[SevenNet-0 (machine-learned potential)] Ge2Si3C3Sn2 (space group R3m) (remark: without LO-TO splitting): highest-frequency Γ mode without LO–TO splitting = 825 1/cm
[MACE-MPA-0+D3(BJ) (machine-learned potential)] K6OBr4 (space group R-3c): enthalpy of formation = -1.80 eV per atom
[AM05] CsCl-type TiFe (remark: without LO-TO splitting): highest-frequency Γ mode without LO–TO splitting = 255 1/cm
[PW91] scandium tantalate (space group P-4m2) (remark: doubtful): average electron effective mass = 0.69 m₀
[DFT (PBEsol)] Pt3NiAl4 (space group R3), +2% uniaxial strain along [1-100] (remark: doubtful): average DOS within approximately ±0.2 eV of the Fermi level = 0.195 states/eV per atom
[PBE0@PBE] cubic perovskite lead metastannate (space group Pm-3m): calculated band gap = 3.36 eV; vs experiment: PbSnO3 (Fd-3m): band gap = 2.8 eV (powder, UV-vis diffuse reflectance)
[WC] LaSc2S4Cl (space group P4/mmm): calculated band gap = 0.67 eV
[DFT (PBEsol)] AlB4N5 (space group R3m): directionally averaged hole effective mass (harmonic mean) = 0.977 m₀
[DFT (r2SCAN)] SnGeS3Se (space group P1), +3% (001) biaxial strain: calculated minimum direct band gap = 2.384 eV
[vdW-DF-C09] Sr2RuSnO6 (space group I4/m), +2.4% uniaxial strain along [100] (remark: not the ground state): average DOS within approximately ±0.2 eV of the Fermi level = 0.410 states/eV per atom, spin polarisation near the Fermi level = -98.72 %, largest atomic spin magnetic moment = 1.352 μB
[DFT (PBEsol)] α-molybdenum diboride, -1% (0001) biaxial strain: cell length a = 2.986 Å, c lattice constant = 3.319 Å, theoretical density = 7.615 g cm⁻³, mean nearest-neighbour distance = 1.947 Å, shortest B–neighbor distance in the first coordination shell = 1.724 Å, longest B–neighbour distance in the first coordination sphere = 1.724 Å; vs experiment: unstrained MoB2 (AlB2 (C32) type, P6/mmm): a = 3.05 Å (boron-deficient, near 70 at.% B, X-ray diffraction); unstrained MoB2 (hexagonal, P6/mmm): density = 7.8 g/cm³
[HSE06@PBE] CdZnSSe (space group P3m1): calculated band gap = 1.41 eV; vs experiment: Cd0.5Zn0.5S0.5Se0.5 (wurtzite, P63mc): band gap = 2.45 eV (film, 300 K, optical transmission)